Computed values

DFT-LDA predicts that intermetallic PuGa [#139] (+0.75% uniaxial strain along [110]) (remark: doubtful: it relaxed to a cell whose proportions differ from the given one's by over 8%) has a magnetic moment of 2.5 μ_B/atom.
GGA-PBEsol gives Cu2CdGeTe4 [I-4] (-3% biaxial strain in the (001) plane) an average volume per atom of 27 Å3/atom.
GGA-PBEsol gives vacancy-ordered double perovskite cesium tellurium chloride [#225] an average volume per atom of 31 Å3/atom. As measured, it has a volume of 31.65 Å³/atom (diffraction).
r²SCAN gives the strontium barium antimonide SrBaSb [#139] an E_f of -1.0 eV atom⁻¹.
GGA-PBEsol gives Mn2FePb3 [Cmmm] (on the lattice of Mn2FeSn3) (remark: doubtful) a MCA energy (positive for easy-axis anisotropy) of 0.502 meV atom⁻¹ and a MAE density (easy axis if positive) of 4.574 MJ/m³.
HSE predicts that cubic gallium nitride has a calculated direct gap Eg,dir of 3.057 eV and a hole effective mass (harmonic mean over directions) of 0.408 mₑ. In the lab, GaN (F-43m) shows a band gap of 3.3 eV (zincblende, 0 K, direct). In the lab, GaN (hexagonal, P63mc) shows a hole mass of 0.8 m_e (300 K).
SevenNet-l3i5 (machine-learned potential) gives intermetallic NiCu6 [#12] (+1.5% uniaxial strain along [010]) an average volume per atom of 12 Å3/atom.
GGA-PBEsol predicts that the magnesium zinc sulfide Mg4ZnS5 [#160] (-1.5% uniaxial strain along [11-20]) has a calculated bandgap of 2.6 eV.
DFT-LDA predicts that In2GaTe2S [P4mm] has a DOS near EF (about ±0.2 eV) of 0.372 states/eV per atom.
GGA-PBEsol gives Ir2Co5 [R-3m] (+1.5% biaxial strain in the (0001) plane) a cell parameter a of 2.625 Å, a cell length c of 42.31 Å, a crystal density of 13.40 g/cc, a ⟨dNN⟩ of 2.473 Å, a minimum first-shell coordination distance d_min of Co of 2.416 Å and a longest Co bond length in the first coordination shell of 2.625 Å.
GGA-PBEsol predicts that intermetallic Ta2CrRu [#123] has an elastic stiffness c13 of 157.9 GPa, an elastic stiffness c33 of 467.5 GPa, an elastic stiffness c44 of 79.42 GPa, a νH of 0.322, a vL (polycrystal) of 5.294 km s⁻¹ and a shear sound speed (polycrystalline) of 2.713 km s⁻¹.
r²SCAN predicts that the tantalum niobium molybdenum phosphide Ta2Nb2MoP5 [#187] has an average volume per atom of 16 Å3/atom.